First-principles data

Q: What does the study of adsorption in HSE06 (starting from r2SCAN's structures) give for the (001) orthorhombic ScCu5Ga7 surface [#44]?
A: The adsorption energy of S by HSE06 is -1.572 eV.

Q: What does HSE give for tetragonal PbSnO3 (lead metastannate) [#87]?
A: The calculated least direct gap is 3.01 eV.
As measured, PbSnO3 (Fd-3m) has a band gap of 2.8 eV (powder, UV-vis diffuse reflectance).

Q: What does r²SCAN give for the (001) orthorhombic BaLa2O4 surface [#62]?
A: The surface energy is 0.66 J/m2.

Task: estimate the HSE result for orthorhombic zinc germanium dinitride [#33].
Answer: calculated band gap 3.21 eV
When ZnGeN2 (Pna21) is measured, the band gap is 3.3 eV (approximate value).

Task: estimate the r²SCAN result for orthorhombic Rb3Ge4 [#71].
Answer: bulk modulus 22 GPa

Task: estimate the r2SCAN+rVV10 result for the (010) orthorhombic Cd2ZnS3 surface [#36].
Answer: ionization energy 6.20 eV

Q: What does r2SCAN+rVV10 give for the (211) cubic indium digermanate surface (remark: a learned potential puts a cut that couldn't be used 0.15 J/m² lower)?
A: The semilocal electron affinity is 5.62 eV and the semilocal ionisation energy is 7.70 eV.

Task: estimate the r²SCAN result for rhombohedral CsYSe2 [#166].
Answer: bulk modulus 38 GPa

Q: What does r²SCAN give for monoclinic Tl3GdI6 [#14] (remark: the magnetic order is undecided)?
A: The net magnetic moment is 0.70 μB/atom.

Q: What does r²SCAN give for the (21-31) rhombohedral Sr3Ga2O6 surface [#166]?
A: The surface energy is 0.99 J/m2.

Q: What does r2SCANh give for AcTe [Fm-3m]?
A: The density is 7.85 g/cm³ and the energy above competing phases is -84 meV/atom.

Task: estimate the a hydrogen-like model (on r2SCAN+rVV10's band mass) result for a Cl interstitial in monoclinic Hg2CdTe3 [#9] (remark: a hydrogen-like estimate).
Answer: defect's donor level, below the conduction-band bottom 0.00 eV and defect's deepest level, from the nearer band edge 0.00 eV

Q: What does revTPSS give for V2GaC MAX phase?
A: The net magnetic moment is 0.00 μB/atom.

Task: estimate the r2SCANh result for triclinic Al15C8SbS8 [#1] (spin polarisation off).
Answer: calculated band gap 0.51 eV

Task: estimate the HSE result for tetragonal TaVO4 [#109].
Answer: calculated least direct gap 2.85 eV, density 7.42 g/cm³ and energy above competing phases -39 meV/atom

Task: estimate the r²SCAN result for triclinic Ni9O10 [#2].
Answer: calculated least direct gap 0.35 eV

Q: What does r²SCAN give for the (170) orthorhombic CeIrZn2 surface [#63]?
A: The work function is 3.32 eV.

Task: estimate the r2SCAN+rVV10 result for monoclinic SrGe7N10 [#7].
Answer: volume 13.8 Å³/atom

Task: estimate the HSEsol result for tetragonal HgCd3Te4 [#121].
Answer: net magnetic moment 0.00 μB/atom

Q: What does r²SCAN give for tetragonal Sr3Fe2O4Cl2 [#139]?
A: The elongation of the equilibrium shape is 1, the flatness of the equilibrium shape is 4.75, the share of the equilibrium shape on its main form of face is 71 %, the mean surface energy of the equilibrium shape is 0.32 J/m², the formation energy of a 5 nm particle is -2.352 eV per atom and the sphericity of the equilibrium shape is 0.63.

Task: estimate the B3LYP result for tetragonal Ag2AlBS4 [#82].
Answer: calculated least direct gap 3.59 eV, calculated band gap with spin-orbit coupling 3.38 eV, density 4.05 g/cm³ and energy above competing phases 84 meV/atom

Q: What does the study of a defect (r2SCAN, along one configuration coordinate) give for a C-for-N substitution in monoclinic YAl7N8 [#8]?
A: The width of the defect's emission band at half its height, at 300 K is 0.56 eV and the defect's Huang-Rhys factor is 12.4.

Q: What does r²SCAN give for Cu2Ta4O11 [C2/c]?
A: The calculated least direct gap is 1.67 eV and the calculated band gap with spin-orbit coupling is 1.42 eV.

Task: estimate the r²SCAN result for orthorhombic Ta4Mo3Rh [#47].
Answer: bulk modulus 245 GPa

Task: estimate the HSE result for monoclinic InGa7N8 [#8].
Answer: calculated band gap 2.69 eV

Q: What does r2SCAN+rVV10 give for a neutral Ga vacancy in monoclinic SrGa2As2 [#10]?
A: The change of the net moment by a vacancy is 0.00 μB.

Q: What does r²SCAN give for LuZnGe2 [P4/mmm]?
A: The bulk modulus is 83 GPa.

Task: estimate the HSEsol result for tetragonal Ag16MgBe7Si8Te32 [#82].
Answer: net magnetic moment 0.00 μB/atom

Task: estimate the r²SCAN result for the (021) surface of AsPO5 [P212121] (remark: perhaps lowered by a distortion).
Answer: surface energy 1.14 J/m2

Task: estimate the r²SCAN result for SbAs3Se6 [P21].
Answer: electronic permittivity by r2SCAN 9.36

Q: What does DFT-LDA give for cubic Y4Ge3 [#220] (compare: mixture)?
A: The calculated band gap in LDA is 0.00 eV.

Task: estimate the r²SCAN result for the (110) orthorhombic CuGaTeS surface [#24].
Answer: surface energy 0.36 J/m2